We ran TM on an isolated sheet of hexagonal TiTe₂ (P6₃mc, no. 186) (1L) and found that its work function φ is 4.84 eV. As measured, TiTe2 (1T-CdI2 type, P-3m1) has a work function of 5.5 eV ((001) face, very-low-energy electron diffraction).
We ran HSEsol on a (010)-oriented surface of monoclinic Mg₅VO₆ (C2/m, no. 12) (9.0 Å thin film) (remark: doubtful: the k-mesh, or the interpolation on it, may be too coarse) and found that its work function φ is 2.97 eV.
When the (010) surface of Cr2B (Fddd) (7.3 Å film) is calculated with LDA, the work function φ is 3.90 eV. In the lab, Cr2B (Fddd) shows a work function of 2.46 eV (extrapolated to 0 K from linear high-temperature dependence).
When a (110)-oriented surface of tetragonal Ag₃Cu₂ (I4/mmm, no. 139) (4.0 Å thin film) is calculated with r²SCAN+D4, the work function φ is 4.49 eV.
We ran BLYP on the (100) surface of Sr6MgAg (I4/mmm) (5.7 Å film) and found that its work function φ is 0.97 eV.
We ran r²SCAN on a thin (112̄0)-oriented layer of YAu₂In (thickness ≈ 9 Å, indices referred to the ordered cell, Pt substituted for the outermost Au) and found that its work function φ is 3.93 eV.
When a (110)-oriented surface of tetragonal IrRh₂Al₃ (P4/mmm, no. 123) (8.4 Å thin film) is calculated with HSE, the work function φ is 4.89 eV.
We ran HSE on a (110) film of Sc2NiAl (about 9 Å thick, with In for the outermost Al) (remark: doubtful: this k-mesh is coarse for a metal) and found that its work function φ is 3.79 eV.
We ran vdW-DF3-opt1 on a (100)-oriented surface of tetragonal La₃Si₂C₂ (I4/mmm, no. 139) (5.7 Å thin film) and found that its work function φ is 3.45 eV.
We ran GGA-PBEsol on a (110) film of Ti3W2Zn (about 9 Å thick, with V for the outermost Ti) and found that its work function φ is 4.86 eV.
We ran optB88-vdW on a thin (100)-oriented layer of V₄N₃ (with a thickness of about 8 Å) and found that its work function φ is 3.80 eV.
We ran r²SCAN+rVV10 on a (110)-oriented surface of orthorhombic Mo₂RhNi (Pmmm, no. 47) (11.0 Å thin film) and found that its work function φ is 5.06 eV.
When a (101̄0)-oriented surface of hexagonal CrRh₅ (P6̄2m, no. 189) (4.0 Å thin film) is calculated with r²SCAN+rVV10, the work function φ is 4.34 eV.
We ran HSE06+D3(BJ) on an isolated sheet of monoclinic Mo₂ReSSe₅ (Cm, no. 8) (1L) (remark: doubtful) and found that its work function φ is 4.19 eV.
When the (11-20) surface of CaCuAs (P-6m2) (6.1 Å film) is calculated with r²SCAN+rVV10, the work function φ is 3.77 eV.
When a (010)-oriented surface of orthorhombic Ag₃TeSe₄ (Pmn2₁, no. 31) (14.5 Å thin film) is calculated with GGA-PBEsol, the work function φ is 5.39 eV.
When a (110)-oriented surface of tetragonal Sc₅PdGa₄ (P4/mmm, no. 123) (9.4 Å thin film) is calculated with r²SCAN, the work function φ is 3.82 eV.
When a (001)-oriented surface of orthorhombic PdAg₂ (Pnma, no. 62) (18.1 Å thin film) is calculated with GGA-PBEsol, the work function φ is 4.75 eV.
When a (101̄1)-oriented surface of rhombohedral Au₂SnSb₂ (R3̄m, no. 166) (10.6 Å thin film) is calculated with MS-B86bl, the work function φ is 4.53 eV.
When a (101̄0)-oriented surface of hexagonal La₃FeAl₃Si₂ (P6̄2m, no. 189) (6.1 Å thin film) is calculated with HISS, the work function φ is 2.72 eV.
When a thin (111)-oriented layer of Hf₂Co₆B (thickness ≈ 9 Å, indices referred to the ordered cell, Ir substituted for the outermost Co) is calculated with vdW-DF-cx (remark: doubtful), the work function φ is 5.06 eV.
We ran GGA-PBEsol on a (101̄0)-oriented surface of hexagonal Zr₂Ta₃Ir (P6₃/mmc, no. 194) (9.5 Å thin film) and found that its work function φ is 4.00 eV.
We ran r²SCAN+rVV10 on a (110)-oriented surface of cubic MnAu₂Zn (Fm3̄m, no. 225) (4.4 Å thin film) and found that its work function φ is 4.49 eV.
When a (110)-oriented surface of orthorhombic Y₂IrNi (Amm2, no. 38) (8.4 Å thin film) is calculated with HSE, the work function φ is 3.43 eV.
When a thin (001)-oriented layer of Mg₂Pd₂Ga₃ (~12 Å thick, indexed on the ordered crystal's axes) is calculated with LDA, the work function φ is 4.15 eV.
When a (112̄0)-oriented surface of hexagonal V₄InC₂Sb (P6̄m2, no. 187) (7.7 Å thin film) is calculated with GGA-PBEsol, the work function φ is 4.13 eV.
When a (0001)-oriented surface of rhombohedral MnFe₄ (R3̄m, no. 166) (8.0 Å thin film) is calculated with r²SCAN, the work function φ is 3.83 eV.
When the (010) surface of TaNb2 (Cmmm) (20.8 Å film) is calculated with r²SCAN, the work function φ is 4.69 eV.
We ran HSE on the (001) surface of Sr8Ca (I4/mmm) (5.9 Å film) and found that its work function φ is 2.43 eV.
When a thin (110)-oriented layer of Fe₅WSi₄ (thickness ≈ 8 Å, indices referred to the ordered cell, Co substituted for the outermost Fe) is calculated with HSE, the work function φ is 4.86 eV.
When a (0001)-oriented surface of hexagonal TaPd₃ (P6₃/mmc, no. 194) (11.5 Å thin film) is calculated with HSE, the work function φ is 4.71 eV.
We ran r²SCAN+rVV10+SOC on a (001)-oriented surface of tetragonal InSn₂ (I4/mmm, no. 139) (22.1 Å thin film) and found that its work function φ is 4.18 eV.